Relaxed structures from a DFT study of Ru on Ti's site in TiO2 (P42/mnm)

They can include metastable forms and reference structures, such as a clean host or a free molecule. Learned potentials proposed many of the starting structures, and made any amorphous part.

A periodic cell (O52RuTi25, charge +4), relaxed in DD-RSH-CAM with forces of up to 0.11 eV/Å left:
78
Lattice="9.1927 0 -2.9531 0 4.5963 -8.8593 4.5963 9.1927 0" pbc="T T T"
O 8.314 5.486 -10.475
Ti 6.741 7.066 -10.343
O 10.107 8.286 -10.336
O 8.343 10.045 -10.316
Ti 11.455 11.501 -10.31
O 10.084 12.9 -10.342
Ti 4.63 4.596 -8.879
O 1.421 6.002 -8.864
O 6.028 6.005 -8.878
O 10.565 5.954 -8.905
O 3.187 7.78 -8.869
O 7.811 7.765 -8.875
Ti 4.529 9.239 -8.873
O 6.009 10.618 -8.866
O 7.826 12.348 -8.861
O 12.408 12.416 -8.894
Ti 9.268 9.073 -8.841
O 10.623 10.605 -8.841
Ti 9.181 4.572 -8.63
O 5.493 12.902 -7.511
O 5.498 3.71 -7.369
O 3.719 5.482 -7.398
Ti 2.349 6.889 -7.377
Ti 6.865 6.913 -7.384
Ti 11.484 6.884 -7.382
O 5.491 8.308 -7.415
O 10.103 8.277 -7.368
O 8.347 10.038 -7.386
O 3.701 10.082 -7.396
O 12.91 10.087 -7.416
Ti 7.074 11.336 -7.399
Ti 11.443 11.501 -7.359
O 8.302 5.475 -7.348
Ti 4.578 4.644 -5.958
Ti 4.625 9.209 -6.012
O 3.17 3.183 -5.917
O 7.79 3.182 -5.87
O 6.001 6.012 -5.908
O 10.606 6.012 -5.903
O 3.18 7.765 -5.912
O 7.79 7.778 -5.903
Ti 9.22 9.151 -5.854
O 6.004 10.604 -5.94
O 10.621 10.603 -5.887
Ti 9.174 4.583 -5.799
O 5.484 8.305 -4.466
Ti 2.341 2.276 -4.45
Ti 6.741 2.475 -4.413
O 0.874 3.686 -4.396
O 5.444 3.749 -4.422
O 10.088 3.704 -4.413
O 3.686 5.505 -4.445
O 8.304 5.488 -4.404
Ti 6.932 6.876 -4.433
Ti 11.446 6.901 -4.428
O 10.079 8.304 -4.417
O 8.301 10.079 -4.434
O 8.304 0.886 -4.298
Ti 4.584 9.182 -3.184
Ru 9.193 0.017 -2.952
O 3.159 3.176 -2.973
Ti 4.535 4.726 -2.972
O 12.381 7.785 -2.951
O 1.37 1.346 -2.895
O 6.016 1.429 -2.947
O 7.767 3.221 -2.946
Ti 9.254 4.548 -2.938
O 5.984 6.03 -2.934
O 10.606 6.012 -2.944
O 3.211 7.809 -2.931
O 7.774 7.789 -2.935
Ti 9.173 9.194 -2.931
O 3.725 0.891 -1.473
Ti 2.338 2.288 -1.505
O 5.45 3.749 -1.491
O 3.682 5.502 -1.479
Ti 7.071 6.745 -1.465
O 5.486 8.304 -1.338
